Simulation summary

| formula | symmetry | case | functional | remark | result | expt. |
|---|---|---|---|---|---|---|
| EuGaAl3 | I-4m2 | (001) biaxial strain, ε = -1% | GGA-PBEsol | - | lattice strain perpendicular to the (001) planes 0.850 % | - |
| In3NSb2 | P3m1 | on the lattice of In3NAs2 | GGA-PBEsol | - | near-Fermi-level density of states (DOS, window half-width ≈ 0.2 eV) 0.270 states/eV per atom | - |
| ordered In0.25Ga0.75S | P3m1 | - | PBE+D3 | - | reciprocal of the direction-averaged inverse hole effective mass 0.400 m₀ | - |
| PtP2 | C2/c | - | GGA-PBE | - | bulk modulus 131 GPa | - |
| MnGe2 | I4/mcm | - | GGA-PBE | without LO-TO splitting | ω_max(Γ) 306 cm^-1 | - |
| Al3P2Sb | P3m1 | - | DFT-LDA | - | volume 22.6 Å^3/atom | - |
| CsCl-type AlRu | - | - | PET-MAD-S 1.6 (machine-learned potential) | - | volume 13.2 Å^3/atom | volume 13.39 Å³/atom (diffraction) |
| ScAu2FeO4 | C2/m | - | r²SCAN | - | total magnetic moment per atom 0.00 μ_B/atom | - |
| SrAl2HfO6 | R32 | under 12 GPa pressure | PBE0@PBE | - | computed minimum direct energy gap 6.574 eV | - |
| Ge2Mn2O5 | P-3m1 | - | rev-vdW-DF2 | - | lattice constant a 2.869 angstrom; c-axis lattice parameter 14.81 angstrom; mass per unit volume 5.271 g/cc; nearest-neighbor distance averaged over all atoms 2.040 angstrom | - |
| ordered In0.5Al0.5Sb | P-4m2 | [001] axis strained uniaxially by +2.4% | PBE0 | - | computed bandgap 1.83 eV | - |
| Sc4YAl2N7 | R3m | under 16 GPa pressure | GGA-PBE | - | volume 10.4 Å^3/atom | - |
| CuZr | Cm | +1.2% biaxial strain in the (100) plane | EAM (force field) | doubtful: it relaxed to a cell whose proportions differ from the given one's by over 8% | energy relative to the unstrained structure 2.588 meV atom⁻¹; avg. in-plane stress (+ = tension) 1.940 GPa | - |
| Be2MnCo | Fm-3m | - | DFT-LDA | - | volume 8.7 Å^3/atom | - |
| ordered GeS0.25Se1.75 | Pm | - | r2SCAN+D3(BJ) | - | volume 22.5 Å^3/atom | - |
| ordered Sn0.5Ge0.5O2 | Pnc2 | - | r²SCAN | - | computed bandgap 2.10 eV | - |
| ZrPtS2Se2 | P3m1 | shear strain of +0.75% between the [0001] and [1-100] directions | PBE+D3(BJ) | doubtful: the gap is so narrow that the bands may be crossed or inverted | computed minimum direct energy gap 0.607 eV | - |
| HfSnSSe3 | - | nanosheet, isotropic in-plane strain of +1.5% | GGA-PBEsol | - | WF 5.96 eV | - |
| WO3 (tungsten(VI) oxide) | Cmcm | shear strain of +1.5% between the [001] and [100] directions | HSE06@PBE | - | computed minimum direct energy gap 3.018 eV | unstrained WO3 (P21/c): smallest direct gap 3.5 eV (direct optical gap, photoelectrochemical) |
| 2H-tungsten diselenide | - | under 3 GPa pressure | optB88-vdW | without LO-TO splitting | ω_max(Γ) 297 cm^-1 | WSe2 (P63/mmc) at ambient pressure: highest zone-centre phonon 310 cm⁻¹ (resonant Raman scattering) |
| ordered Hf0.5Zr0.5GeO4 | I-4 | (001) biaxial strain, ε = -0.8% | HSE06@PBE | - | computed minimum direct energy gap 6.028 eV | - |
| cubic SrHfO3 | Pm-3m | - | GW (G0W0@PBE) | - | computed bandgap 5.43 eV | band gap 6.1 eV (cubic perovskite) |
| TaNbO5 | Cm | - | HSE06@PBE | - | computed minimum direct energy gap 4.751 eV | - |
| TiMoC | P3m1 | +1% uniaxial strain along [0001], other dimensions held | MACE-MPA-0 (machine-learned potential) | - | energy relative to the unstrained structure 1.733 meV atom⁻¹; longitudinal stress in uniaxial tension (+) or compression (−) 4.464 GPa | - |